DFT results

[r2SCAN+rVV10] (100) BaCaCdAs2 surface (#36), 6.6 Å thick: E_surf = 1.02 J/m2
[r²SCAN] (100) SrRuP surface (#129), 8.0 Å thick: average nearest-neighbour interatomic distance = 2.582 angstrom, film thickness measured between the outermost atomic centers = 6.188 angstrom, separation of the closest pair of atoms = 2.280 angstrom
[HSE06+D3(BJ)] epsilon-InSe (P-6m2), Te substituting for Se (site 1 of 2), 1 in 16: theoretical largest eigenvalue gap in the neighborhood of the Fermi level = 1.145 eV, theoretical electronic gap between occupied and empty levels = 1.145 eV; vs expt.: undoped InSe (P-6m2): band gap = 1.31 eV (4 K, near-band-edge photoluminescence peak)
[r2SCAN+D3(BJ)] BiNbO4 (#88), neutral v_{Nb} defect, 24-atom cell, μi = μi(pure element): formation enthalpy = 14.41 eV
[HSE06] BaIn2Te4 (I422), (100) surface, 16.9 Å film: theoretical energy gap = 1.91 eV
[r²SCAN] CdIn2O4 (I41/amd), Ta substituting for Cd, 1 in 4 (remark: doubtful: two programs disagree under PBEsol): energy of substitution = -0.27 eV
[r²SCAN] Ta2Al3, (100) film, about 9 Å thick, with Ge for the outermost Al: electronic DOS in a window of about ±0.2 eV centered on the Fermi energy = 0.439 states/eV per atom
[r²SCAN] (100) Au2Pd3Sn2 surface (#12), 9.0 Å thick: electron work function = 4.61 eV
[r2SCAN-L] SrAuBi (#186), neutral v_{Au} defect, 24 atoms/cell: theoretical electronic gap between occupied and empty levels = 0.000 eV
[r²SCAN] Sr2Pt3ZnGe4 (#21), Si_{Ge} defect (site 3 of 3), 1/12 substitution: electronic DOS in a window of about ±0.4 eV centered on the Fermi energy = 0.391 states/eV per atom
[r2SCAN+rVV10] (11-20) HNiOCl surface (#186), 5.0 Å thick: conduction band minimum below the vacuum level = 5.08 eV
[TM] VCrFeGa (#216), Li_{Ga} defect, 1/8 substitution (remark: doubtful): electronic DOS in a window of about ±0.4 eV centered on the Fermi energy = 0.629 states/eV per atom, spin polarisation near the Fermi level = -78.17 %, total spin magnetic moment of the cell = 17.95 Bohr magnetons, largest local magnetic moment (spin contribution) = 2.172 Bohr magnetons
[rev-vdW-DF2] (001) LuB12 surface (#225), 7.4 Å thick (remark: doubtful: it includes the strain energy of another functional's geometry): E_surf = 4.16 J/m2
[HSE12s] (11-20) Cs2PdTeO6 surface (#164), 12.8 Å thick: theoretical energy gap = 3.69 eV
[r2SCAN+rVV10] half-Heusler LiMgN, neutral v_{N} defect, 48 atoms/cell (remark: doubtful: the moment doesn't fit the electron count, so bands are partly filled on this k-mesh): total spin magnetic moment of the cell = 0.782 Bohr magnetons, largest local magnetic moment (spin contribution) = 0.011 Bohr magnetons
[HSE06] (11-20) GdCd2 surface (#191), 7.4 Å thick: electronic DOS in a window of about ±0.2 eV centered on the Fermi energy = 0.686 states/eV per atom, spin polarisation near the Fermi level = 20.51 %, largest local magnetic moment (spin contribution) = 7.660 Bohr magnetons
[r²SCAN] Mg4GaSn3 (#123), neutral v_{Sn} defect (site 1 of 2), 32-atom cell, μi = μi(pure element) (remark: doubtful): formation enthalpy = 0.23 eV
[r2SCAN+D3(BJ)-ATM] (11-20) Rb2YScS4 surface (#164), 3.9 Å thick: E_surf = 0.51 J/m2
[HSE06] BaB2PbO6 (#148), F_{O} defect, 1/24 substitution: theoretical largest eigenvalue gap in the neighborhood of the Fermi level = 2.249 eV, theoretical electronic gap between occupied and empty levels = 1.152 eV, total spin magnetic moment of the cell = 1 Bohr magnetons, largest local magnetic moment (spin contribution) = 0.190 Bohr magnetons
[WC] (110) TiNi4 surface (#87), 7.9 Å thick: electronic DOS in a window of about ±0.2 eV centered on the Fermi energy = 1.042 states/eV per atom
[r²SCAN] CaAg2Ge2 (I4/mmm): electronic DOS in a window of about ±0.2 eV centered on the Fermi energy = 0.283 states/eV per atom
[r²SCAN] Fe3Co2Pt3Ni4 (Pm), neutral Pt vacancy (next to 3 Co, 4 Fe, 1 Ni and 4 Pt), 24-atom cell, from the pure elements (remark: doubtful: it includes the strain energy of another functional's geometry): formation enthalpy = 1.55 eV
[PBEsol] InGaAsSb (P3m1), Ti substituting for Ga, 1 in 9: energy of substitution = 0.79 eV
[PBEsol] MgPtPdAg (#47), neutral Pd_{Mg} defect, 32-atom cell, μi = μi(pure element): formation enthalpy = 1.84 eV